HSE06 gives intermetallic Cu5Al2 (I4/mmm, no. 139) (at 2.5 gigapascals) a volume of 12 Å³ per atom.
In the lab, CaH2 (Pnma) shows a volume of 12.23 Å³/atom (293 K, diffraction). PBEsol predicts that Ni2In-type calcium dihydride (P63/mmc before relaxation) has a volume of 11 Å³ per atom.